At the r2SCAN meta-GGA level, trigonal NiRbO6I (space group P312, trigonal) (under 6 GPa pressure) (remark: doubtful) shows a harmonic average of the effective mass of holes over crystal directions of 3.546 m_e. According to GW (G0W0 from PBEsol), wurtzite AlP (space group P63mc, hexagonal) (-0.75% equibiaxial strain in (0001)) has a calculated electronic band gap of 2.73 eV. As measured, unstrained AlP (F-43m) has a band gap of 2.5 eV. At the r2SCAN+D3(BJ) level, rhombohedral Sc2CF2 (space group R-3m, rhombohedral) (shear strain of +2.25% between the [11-20] and [0001] directions) shows an energy difference ΔE with respect to the unstrained lattice of 0.292 meV per atom and a tangential stress of 0.327 GPa. According to vdW-DF2, rhombohedral Zr3O (space group R-3c, rhombohedral) (+2% equibiaxial strain in (11-20)) has a volume per atom of 19.4 Å³ per atom. In experiments on unstrained Zr3O (R-3c), the volume is 17.83 Å³/atom (diffraction). According to HSE06 hybrid DFT, tetragonal Sn6CoLa (space group P4/mmm, tetragonal) (under 1 GPa pressure) has a calculated electronic band gap of 0.00 eV. According to HSE06 hybrid DFT, Cd7HgS7Se (space group R3m) (+2% uniaxial strain along [0001]) has a calculated minimum direct band gap of 1.031 eV. At the DFT-LDA level, tetragonal AgPd2Sb (space group P4/mmm, tetragonal) shows a calculated electronic band gap of 0.00 eV. According to PBEsol+SOC, VFe5Cu2 (space group I4/mmm) (remark: doubtful) has a mean density of states in a window of roughly ±0.2 eV centred on EF of 0.998 states/eV per atom, a maximum site-projected spin moment of 2.260 μB and a largest magnitude of the atomic orbital moment μL of 0.057 μB. At the HSE06 hybrid DFT level, orthorhombic Ti4MgCaO10 (space group Amm2, orthorhombic) (+1% [001] uniaxial strain) shows a calculated electronic band gap of 4.65 eV. According to PBEsol+D3(BJ), Be2SSe (space group I-42d) (-3% biaxial strain in the (100) plane) (remark: doubtful) has a CBM effective mass of 0.34 m_e. According to SevenNet-l3i5 (machine-learned potential), tetragonal Ir2Ru4Ti3Hf3 (space group P4/mmm, tetragonal) has a lowest optical phonon frequency at Γ (imaginary shown as negative) of -42.40 1/cm. According to GW (G0W0 from r2SCAN), C3H6MoN2O6 (space group P21/m) has a calculated electronic band gap of 5.50 eV. At the GGA-PBEsol level, trigonal Ga2Al4As3Bi3 (space group P3m1, trigonal) shows a formation energy per atom of -0.07 eV per atom. According to DFT-LDA, TiIr (space group P4/mmm) (-0.8% uniaxial strain along [110]) has a mean density of states in a window of roughly ±0.2 eV centred on EF of 1.018 states/eV per atom, a mean carrier speed at the Fermi energy of 4.215 10⁵ m/s, an energy difference ΔE with respect to the unstrained lattice of 0.440 meV per atom and a uniaxial stress σ (positive in tension) of -1.611 GPa. According to SCAN, D022 Pd3Nb (space group I4/mmm, tetragonal) (+2.4% biaxial strain parallel to (001), zero out-of-plane strain) has a mean density of states in a window of roughly ±0.2 eV centred on EF of 0.462 states/eV per atom, a mean carrier speed at the Fermi energy of 4.590 10⁵ m/s, an energy difference ΔE with respect to the unstrained lattice of 24.69 meV per atom and a ⟨σ∥⟩ (tension positive) of 10.48 GPa. At the PET-OMat-S (machine-learned potential) level, tetragonal Ca2AsH (space group P4/nmm, tetragonal) shows a compression modulus of 47 GPa. According to PET-OMat-S (machine-learned potential), FePd2Ni (space group P2/m) has a compression modulus of 121 GPa. According to HSE06 hybrid DFT, In2ZrF6 (space group P-31m) (at 3 GPa) has a calculated electronic band gap of 2.56 eV. At the SCAN level, PbCdSn2S4 (space group P2/m) shows a volume per atom of 23.9 Å³ per atom. According to GGA-PBEsol, tetragonal Cr2YGe2 (space group I4/mmm, tetragonal) has a mean density of states in a window of roughly ±0.2 eV centred on EF of 0.497 states/eV per atom and a maximum site-projected spin moment of 2.065 μB. At the MS1 level, orthorhombic BaSBr (space group Immm, orthorhombic) shows a formation energy per atom of -2.03 eV per atom. According to r2SCAN meta-GGA, orthorhombic RuSb (space group Pnma, orthorhombic) has a calculated electronic band gap of 0.00 eV. Measurements on it find a band gap of 0 eV (a metal, no gap). At the PBEsol+SOC level, tetragonal Al8Fe4La (space group I4/mmm, tetragonal) (under 5 GPa pressure) shows a magnetic moment of 0.43 μ_B/atom. According to GGA-PBEsol, cubic UKCsBr6 (space group F-43m, cubic) has a volume per atom of 35.8 Å³ per atom.